First-principles data

crystal	space group	system	theory	remark	heat of formation [eV/atom]	experimental value
TiMo	Pm-3m	-	LDA	-	-0.08	-
HfGeO4	I-4m2	-	PBE	-	-2.45	-
SiSeBr2	C2/m	-	PET-OMat-S (machine-learned potential)	doubtful: it includes the strain energy of another functional's geometry	-0.14	-
TaNbW5Mo	R3m	-	PBEsol	-	-0.07	-
PtNiSi2	Pmn21	-	PBEsol	-	-0.65	-
CuPb2Sn2	Ccc2	-	LAK	doubtful: it includes the strain energy of another functional's geometry	0.23	-
Si2GeSb4	P21/m	-	PBE	-	0.32	-
CsKGe2Cl6	P4/mmm	-	MACE-MPA-0 (machine-learned potential)	-	-1.41	-
BaPtAs	P213	-	PET-OMat-S (machine-learned potential)	-	-0.98	-
NaGaSeTe	P-6m2	-	PBE+D3(BJ)	-	-0.16	-
Mg2Zn	P-62m	-	BLYP	doubtful: it includes the strain energy of another functional's geometry	-0.05	-
CdCu3O4	Cm	-	PBEsol	-	-0.56	-
RuNiAl2	P4/mmm	-	r2SCAN	doubtful: it includes the strain energy of another functional's geometry	-0.75	-
LiY3Pd2Mg2	R-3m	-	PET-OMat-S (machine-learned potential)	-	-0.31	-
ScInO3	Cm	-	PBE	-	-2.45	-
Y2CuO4	I4/mmm	-	PBEsol	-	-2.81	-
InGa3Te2Se2	P3m1	-	vdW-DF-cx	-	-0.42	-
SiO2	P6222	-	r2SCAN	-	-2.92	SiO2 (phase not stated): formation enthalpy -217.7 kcal/mol (298 K, crystalline)
γ-Si3N4	Fd-3m	-	PBE	doubtful: it includes the strain energy of another functional's geometry	-0.95	formation enthalpy -776 kJ/mol (powder, oxide melt drop solution calorimetry)
Ge3S2Se	Immm	-	MACE-MPA-0 (machine-learned potential)	-	-0.20	-
VHf7Si8	Pmmm	-	PBEsol	-	-0.49	-
BiTaO2Se2	Cmmm	-	PBE	-	-1.10	-
HfSi3O8	Fmm2	-	MACE-MPA-0 (machine-learned potential)	-	-3.07	-
Ba3BPO3	P63/mmc	-	PBEsol	-	-2.32	-
Ag3CuNi2Sn2	Pm	-	PBEsol	-	-0.02	-
WTaO4	P-6m2	-	vdW-DF-C09	-	-2.35	-
LuYAl2O6	P4/mmm	-	revPBE	doubtful: it includes the strain energy of another functional's geometry	-3.11	-
Co6GeSi	P4/mmm	-	PBE	-	-0.11	-
ordered Hf0.5Ti0.5S3	-	nanosheet	PBEsol	-	-1.16	-
W4BS	I-4m2	-	PBE	-	0.40	-
TlBi	Pm-3m	-	r2SCAN	doubtful: it includes the strain energy of another functional's geometry	0.14	-
Ni2Ga	P63/mmc	-	MACE-MPA-0 (machine-learned potential)	-	-0.32	-